- MgZnO2 in #129: HISS calculated minimum direct band gap 5.938 eV; vs experimental value: MgZnO2 (alloy, P63mc): band gap 4.5 eV (film)
- gamma-InSe in R3m: r²SCAN+rVV10 calculated minimum direct band gap 0.846 eV; vs experimental value: smallest direct gap 1.35 eV (rhombohedral)
- Th2N2Se in #164, (11-20) face, slab thickness = 4.0 Å: HSE06 calculated minimum direct band gap 2.340 eV
- InAlS3 in Cmc21, sheet, 2 layers: HISS calculated minimum direct band gap 3.763 eV
- Pb3Sn2Se5 in #71, (010) face, slab thickness = 9.1 Å: PBEsol calculated minimum direct band gap 0.488 eV
- BeO (beryllium oxide) in #176, (0001) face, slab thickness = 6.9 Å: HSE06 calculated minimum direct band gap 7.513 eV; vs experimental value: bulk BeO (wurtzite, P63mc): band gap 10.5 eV (approximate value)
- Sc3InN4 in #59: HSE12 calculated minimum direct band gap 2.047 eV
- KLi2Sb, (010) film, about 14 Å thick (on the ordered crystal's own axes), with In for the outermost Li: HSE06 calculated minimum direct band gap 1.593 eV
- YTeBr in #59: HSE06+D3 calculated minimum direct band gap 2.189 eV
- Na4AgI5 in #166: HSE06 calculated minimum direct band gap 3.711 eV
- GaAs (gallium arsenide) in #136, (100) face, slab thickness = 6.9 Å: HSE06 calculated minimum direct band gap 1.700 eV; vs experimental value: bulk GaAs (cubic, F-43m): band gap 1.35 eV
- Mg2Cd3Se3Te2 in #160: HSE06 calculated minimum direct band gap 1.238 eV
- Mg2Cd2STe3 in #8, (010) face, slab thickness = 8.9 Å: HSE06 calculated minimum direct band gap 2.774 eV
- TiSnPtSe6 in #149, freestanding sheet, 4-layer: HISS+SOC calculated minimum direct band gap 1.440 eV
- trigonal lithium hexafluorozirconate, (10-11) face, slab thickness = 6.3 Å: r2SCAN calculated minimum direct band gap 7.398 eV
- TeO3 (tellurium trioxide) in #12, freestanding sheet, layer count 1: rVV10 calculated minimum direct band gap 2.443 eV
- NaCaP in F-43m, (110) surface, 9.5 Å film: HSE06 calculated minimum direct band gap 2.165 eV
- SrAg5Se4 in #71, (100) face, slab thickness = 8.4 Å: PBEsol calculated minimum direct band gap 0.398 eV
- Ga3Al2PAs4 in #8, (010) face, slab thickness = 8.0 Å: PBEsol calculated minimum direct band gap 1.056 eV
- InGa2AlP4 in #156: HSE06 calculated minimum direct band gap 1.852 eV
- RhTeBr in #11, freestanding sheet, layer count 1: HSE12s calculated minimum direct band gap 1.707 eV
- W2S2SeTe in #8: rev-vdW-DF2 calculated minimum direct band gap 1.213 eV
- MgZn4S4Te in R3m, (11-20) surface, 7.9 Å film: r2SCAN calculated minimum direct band gap 2.566 eV
- LiBaGaP2 in #12: GAM calculated minimum direct band gap 1.020 eV